DFT results

Crystal & Symmetry & Case & Theory & Remark & Result & experiment \\
\hline
AlAsIn5N5 & P1, No. 1 & Ga_In defect (site 3 of 5), 1 of 10 replaced & SG4 & - & density of states within about 0.4 eV of the Fermi level 0.074 states/eV per atom & - \\
Ba3SiO5 & I4/mcm & W substituting for Si, 1 in 4 & HSE06 hybrid DFT & - & computed widest gap near the Fermi level 2.441 eV; computed gap between filled and empty levels 2.441 eV & - \\
SrPd3P & Pm & C substituting for P, 1 in 6 & PET-OMat-S (machine-learned potential) & - & substitution energy 3.1 eV & - \\
Cu4TiTe4 & I-42m & - & HSE06 hybrid DFT & - & computed widest gap near the Fermi level 1.588 eV; computed gap between filled and empty levels 1.588 eV & - \\
CsO & Cmce & P substituting for O, 1 in 16 & TASK & - & net spin moment of the cell 1 μB; largest spin moment on one atom 0.287 μB & - \\
Ba2N3P (0 0 1) surface & P-1, No. 2 & 18.8-Å-thick slab & MACE-MPA-0+D3(BJ) (machine-learned potential) & - & surface energy 1.0 J/m² & - \\
MnBi2Te4 & P-1 & Ti substituting for Bi (6-fold site), 1 in 8 & r²SCAN0 & not the ground state; doubtful: the cell isn't fully relaxed & computed widest gap near the Fermi level 2.022 eV; computed gap between filled and empty levels 2.022 eV; net spin moment of the cell 21 μB; largest spin moment on one atom 4.722 μB & undoped MnBi2Te4 (R-3m): band gap = 0.17 eV (single crystal, 30 K, infrared interband onset) \\
AlHf4Ni (1 0 1) surface & P4/mcc, No. 124 & 8.1-Å-thick slab & r2SCAN meta-GGA & - & surface energy 1.9 J/m² & - \\
SnSiGe2 & C222 & neutral Sn vacancy (site 2 of 2), 24-atom cell, from the pure elements & SevenNet-l3i5 (machine-learned potential) & - & defect formation energy 1.8 eV & - \\
ordered Ta0.5Nb0.5S2 & Pm, No. 6 & - & PBEsol+DMFT & - & largest lasting moment of a d shell in the paramagnet 0.254 μB; largest instantaneous moment of a d shell 1.692 μB; mass enhancement of the quasiparticles 1.091 & - \\
La3O6Y & R-3, No. 148 & Ca_La defect, 1 of 12 replaced & HSE06 hybrid DFT & - & computed widest gap near the Fermi level 3.780 eV; computed gap between filled and empty levels 1.491 eV; net spin moment of the cell 1 μB; largest spin moment on one atom 0.534 μB & - \\
AuMgSb & I-4m2, No. 119 & (001) biaxial strain, ε∥ = -2% & optB88-vdW & - & density of states within about 0.4 eV of the Fermi level 0.171 states/eV per atom & - \\
Br3RbV & P63/mmc, No. 194 & neutral Va_V defect, supercell size: 30 atoms & r2SCAN meta-GGA & - & net spin moment of the cell 13 μB; largest spin moment on one atom 2.487 μB & - \\
Co2MoSi3 & R3m, No. 160 & Al_Si defect (site 1 of 3), 1 of 12 replaced & r²SCAN+rVV10 & - & substitution energy 0.6 eV & - \\
BNi6Sn2 & Fm-3m, No. 225 & - & vdW-DF3-opt1 & - & density of states within about 0.2 eV of the Fermi level 0.649 states/eV per atom & - \\
Heusler Ag2CeIn & - & Pb_In defect, 1 of 8 replaced & TASK & - & density of states within about 0.4 eV of the Fermi level 0.720 states/eV per atom; spin polarisation near the Fermi level 55.55 %; net spin moment of the cell 7.859 μB; largest spin moment on one atom 0.920 μB & - \\